Calculated properties

DFT (PBE) gives NiCoGeSi (010) (P2_1/m) (9.7 Å film) a computed band gap of 0.00 eV.
DFT-LDA gives Zn3MgO4 (Pm) a computed band gap of 1.17 eV. In the lab, Zn3MgO4 (alloy, P63mc) shows a band gap of 3.83 eV (film, optical absorption).